Calculated properties

According to HSE, YCu2GeP [I4mm, No. 107] has an electronic density of states near the Fermi level (within about 0.2 eV) of 0.385 states/eV per atom. At the AM05 level, the Ta-Rh compound TaRh [P2_1/m, No. 11] shows an electronic density of states near the Fermi level (within about 0.2 eV) of 0.660 states/eV per atom and an avg. Fermi velocity v_F of 4.681 10⁵ m/s. According to WC, anti-CdCl2-type Y2C (+1.12% shear strain between [11-20] and [0001]) has an electronic density of states near the Fermi level (within about 0.2 eV) of 0.938 states/eV per atom and an avg. Fermi velocity v_F of 2.157 10⁵ m/s. At the optB88-vdW level, Sr2IrPt3In4 [P-4m2] shows an electronic density of states near the Fermi level (within about 0.2 eV) of 0.493 states/eV per atom. According to HSE, the Sr-Ir-Ni compound SrIrNi [Imma, No. 74] (-0.8% uniaxial strain along [100]) has an electronic density of states near the Fermi level (within about 0.2 eV) of 0.443 states/eV per atom, a strain energy E_s of 0.581 meV atom⁻¹ and a uniaxial stress (+ tensile, − compressive) of -1.294 GPa. At the r2SCAN+D3(BJ) level, WV2S2Se4 [Cm] shows an electronic density of states near the Fermi level (within about 0.2 eV) of 0.423 states/eV per atom. According to r²SCAN, barium nickel silver silicide (Ba2NiAg3Si2) [P3m1, No. 156] (at 4 GPa) has an electronic density of states near the Fermi level (within about 0.2 eV) of 0.407 states/eV per atom. At the PBEsol+SOC level, the Mg-Fe-Pd compound MgFePd6 [P4/mmm, No. 123] shows an electronic density of states near the Fermi level (within about 0.2 eV) of 0.899 states/eV per atom, a highest spin moment of any atom of 3.174 μB and a magnitude of the largest atomic orbital magnetic moment of 0.058 μB. At the HSE level, the La-Cu-Zn compound La3Cu2Zn4 [C2/m, No. 12] (+3.6% shear strain between [100] and [010]) shows an electronic density of states near the Fermi level (within about 0.2 eV) of 0.668 states/eV per atom, a strain energy E_s of 1.552 meV atom⁻¹ and a τ of 0.653 GPa. According to r2SCAN+rVV10, Pt3TeS3Se2 [P3m1, No. 156] (-3% biaxial strain in the (0001) plane, other dimensions held) has an electronic density of states near the Fermi level (within about 0.2 eV) of 0.160 states/eV per atom. According to PBEsol+SOC, fct CoPt (+0.5% uniaxial strain along [001]) has an electronic density of states near the Fermi level (within about 0.2 eV) of 1.125 states/eV per atom, a highest spin moment of any atom of 1.774 μB and a magnitude of the largest atomic orbital magnetic moment of 0.091 μB. When CoPt (P4/mmm) is measured, the ordered moment is 1.7 μB (for Co, on a powder). According to HSE, titanium niobium carbide (TiNb3C4) [Pmm2, No. 25] (on the lattice of TiNb3B4) has an electronic density of states near the Fermi level (within about 0.2 eV) of 0.358 states/eV per atom. At the WC level, the Zr-Sc-Ga compound ZrScGa4 [P6/mmm, No. 191] shows an electronic density of states near the Fermi level (within about 0.2 eV) of 0.294 states/eV per atom. According to GGA-PBEsol, the Co-Ag compound Co8Ag [I4/mmm, No. 139] has an electronic density of states near the Fermi level (within about 0.2 eV) of 0.980 states/eV per atom, a spin polarization near the Fermi level of -67.90 % and a highest spin moment of any atom of 1.634 μB. At the HISS level, titanium indium telluride (Ti2InTe4) [P2/m, No. 10] (remark: doubtful) shows an electronic density of states near the Fermi level (within about 0.2 eV) of 0.460 states/eV per atom. At the r²SCAN level, the Mn-Fe-Pt compound MnFe8Pt [Cmmm, No. 65] shows an electronic density of states near the Fermi level (within about 0.2 eV) of 0.557 states/eV per atom, a spin polarization near the Fermi level of -49.98 % and a highest spin moment of any atom of 3.435 μB. At the AM05 level, Mg3Lu4Al [P4/mmm] shows an electronic density of states near the Fermi level (within about 0.2 eV) of 0.823 states/eV per atom. At the DFT-LDA level, the Ti-Hf compound Ti5Hf [Amm2, No. 38] shows an electronic density of states near the Fermi level (within about 0.2 eV) of 1.204 states/eV per atom. At the HSE level, iron antimonide (Fe2Sb3) [R-3c, No. 167] (-1.5% biaxial strain in the (0001) plane) shows an electronic density of states near the Fermi level (within about 0.2 eV) of 0.281 states/eV per atom, a spin polarization near the Fermi level of 23.84 % and a highest spin moment of any atom of 3.045 μB. According to WC, SrCuO2 [Cmcm] (at 10 GPa) has an electronic density of states near the Fermi level (within about 0.2 eV) of 0.165 states/eV per atom. According to HSE, the Al-Mo compound AlMo3 [Fm-3m, No. 225] has an electronic density of states near the Fermi level (within about 0.2 eV) of 0.606 states/eV per atom and an avg. Fermi velocity v_F of 5.887 10⁵ m/s. According to GGA-PBEsol, yttrium titanium antimonide (Y4TiSb5) [I4/m, No. 87] has an electronic density of states near the Fermi level (within about 0.2 eV) of 0.450 states/eV per atom. At the r²SCAN level, the Mo-Zn compound MoZn [I4/mmm, No. 139] (+2% biaxial strain in the (100) plane) shows an electronic density of states near the Fermi level (within about 0.2 eV) of 0.343 states/eV per atom, a strain energy E_s of 11.16 meV atom⁻¹ and an average in-plane stress (tensile positive) of 5.792 GPa. At the r²SCAN level, the Sr-La-Mg compound SrLa3Mg4 [P4/mmm, No. 123] shows an electronic density of states near the Fermi level (within about 0.2 eV) of 1.089 states/eV per atom, a G_VRH of 18.21 GPa, an E_VRH of 45.56 GPa, an elastic tensor component C11 of 67.11 GPa, an elastic tensor component C12 of -1.13 GPa and an elastic tensor component C13 of 25.64 GPa.